VAsF [P3m1, No. 156] by PBE+D3(BJ) -> density of states within about 0.2 eV of the Fermi level 0.614 states/eV per atom
Li2Ag3 [I4/mmm, No. 139] by PBEsol (remark: doubtful: the k-mesh, or the interpolation on it, may be too coarse) -> density of states within about 0.2 eV of the Fermi level 0.285 states/eV per atom
Zr2Ti2VN5 [R-3m], +0.8% biaxial strain in the (0001) plane by LDA -> density of states within about 0.2 eV of the Fermi level 0.487 states/eV per atom
Ta2NbW3 [Cmmm], -2% biaxial strain in the (001) plane by PBE -> density of states within about 0.2 eV of the Fermi level 0.706 states/eV per atom
zinc germanium nitride [P-6m2, No. 187] by PBE+D3(BJ) -> density of states within about 0.2 eV of the Fermi level 0.403 states/eV per atom
Ni4MgSi [P-6m2, No. 187], at a pressure of 10 GPa by PBE -> density of states within about 0.2 eV of the Fermi level 0.575 states/eV per atom
AuInClBr [Amm2, No. 38] by TPSS (remark: doubtful) -> density of states within about 0.2 eV of the Fermi level 0.028 states/eV per atom
LaAgO3 [R-3c, No. 167], starting from the R-3c structure by r2SCAN (remark: doubtful) -> density of states within about 0.2 eV of the Fermi level 0.179 states/eV per atom
BaYAs [I4/mmm] by SCAN -> density of states within about 0.2 eV of the Fermi level 0.912 states/eV per atom
B2 nickel titanium [Pm-3m, No. 221] by LDA -> density of states within about 0.2 eV of the Fermi level 1.343 states/eV per atom, mean Fermi velocity 3.561 10⁵ m/s
Mo2Si3C5 [P3m1] by revTPSS -> density of states within about 0.2 eV of the Fermi level 0.334 states/eV per atom
NiCdZnO3 [Imm2] by PBE -> density of states within about 0.2 eV of the Fermi level 0.241 states/eV per atom, spin polarisation near the Fermi level -90.46 %, largest spin moment on one atom 1.536 μB
PtNi3Si4 [Pm, No. 6], biaxially strained by +1.5% in the (001) plane by PBEsol -> density of states within about 0.2 eV of the Fermi level 0.257 states/eV per atom, energy relative to the unstrained cell 5.159 meV/atom, mean in-plane stress, positive in tension 4.354 GPa
Mo [Fm-3m] by LAK -> density of states within about 0.2 eV of the Fermi level 1.272 states/eV per atom, mean Fermi velocity 5.083 10⁵ m/s
NbWS2Se2 [P3m1, No. 156], biaxially strained by -2.4% in the (0001) plane by LDA -> density of states within about 0.2 eV of the Fermi level 0.466 states/eV per atom, energy relative to the unstrained cell 18.46 meV/atom, mean in-plane stress, positive in tension -6.464 GPa
RuPdTi2Ge4 [Pm, No. 6] by PBE -> density of states within about 0.2 eV of the Fermi level 0.636 states/eV per atom
RuNiGe4 [R-3m, No. 166] by PBEsol -> density of states within about 0.2 eV of the Fermi level 0.489 states/eV per atom
scandium bismuthide [Fm-3m, No. 225], with the lattice vectors of ScSb by LDA -> density of states within about 0.2 eV of the Fermi level 0.195 states/eV per atom, mean Fermi velocity 6.906 10⁵ m/s, shear modulus (Hill average) 40.32 GPa, Young's modulus (Hill average) 105.5 GPa, elastic constant C11 218.5 GPa, elastic constant C12 28.43 GPa
ordered InP0.5Sb0.5 [Cm, No. 8] by PBEsol -> density of states within about 0.2 eV of the Fermi level 0.412 states/eV per atom
γ-nickel by LDA (VWN) -> density of states within about 0.2 eV of the Fermi level 1.678 states/eV per atom, mean Fermi velocity 2.833 10⁵ m/s, spin polarisation near the Fermi level -79.28 %, largest spin moment on one atom 0.645 μB; vs measured: ordered moment = 0.6 μB (for Ni, reduced to saturation at 0 K)
GePbCSn [Pmm2, No. 25] by PBE -> density of states within about 0.2 eV of the Fermi level 0.371 states/eV per atom, mean Fermi velocity 6.096 10⁵ m/s, shear modulus (Hill average) 18.63 GPa, Young's modulus (Hill average) 49.98 GPa, Poisson's ratio (Hill average) 0.341, longitudinal speed of sound in a polycrystal 3.328 km/s
fluorite-type niobium dihydride [Fm-3m, No. 225] by r2SCAN -> density of states within about 0.2 eV of the Fermi level 0.318 states/eV per atom, mean Fermi velocity 5.661 10⁵ m/s
Fe [Im-3m] by PBEsol -> density of states within about 0.2 eV of the Fermi level 0.948 states/eV per atom, mean Fermi velocity 4.158 10⁵ m/s, spin polarisation near the Fermi level 45.09 %, shear modulus (Hill average) 98.97 GPa, Young's modulus (Hill average) 257.8 GPa, elastic constant C11 313.6 GPa; vs measured: shear modulus = 83 GPa (bcc), Young's modulus = 197 GPa (298 K), C11 = 243.1 GPa (bcc)
NdLaSe6, sheet by r²SCAN+D3(BJ) (remark: doubtful) -> density of states within about 0.2 eV of the Fermi level 0.180 states/eV per atom, spin polarisation near the Fermi level 5.17 %
SrHfCu2Sb4 [P4mm, No. 99] by PBE -> density of states within about 0.2 eV of the Fermi level 0.377 states/eV per atom
Sc2Al [P63/mmc, No. 194] by SCAN -> density of states within about 0.2 eV of the Fermi level 1.133 states/eV per atom
Cr3TaCN3 [P3m1, No. 156], uniaxially strained by +0.8% along [0001] by WC -> density of states within about 0.2 eV of the Fermi level 0.414 states/eV per atom
ZrSnS2Se2, two-dimensional structure by WC -> density of states within about 0.2 eV of the Fermi level 0.162 states/eV per atom
CdZnSn [P-6m2, No. 187], at a pressure of 8 GPa by PBEsol -> density of states within about 0.2 eV of the Fermi level 0.395 states/eV per atom
TaSnS4, two-dimensional structure by PBE -> density of states within about 0.2 eV of the Fermi level 0.422 states/eV per atom
IrNiSi4 [R-3m, No. 166] by SCAN -> density of states within about 0.2 eV of the Fermi level 0.200 states/eV per atom
Cr3Fe3Ni2C2 [P-4m2, No. 115], uniaxially strained by -1.6% along [110] by PBEsol (remark: doubtful) -> density of states within about 0.2 eV of the Fermi level 1.051 states/eV per atom, spin polarisation near the Fermi level -18.94 %, largest spin moment on one atom 1.629 μB, energy relative to the unstrained cell 2.473 meV/atom, uniaxial stress, positive in tension -4.675 GPa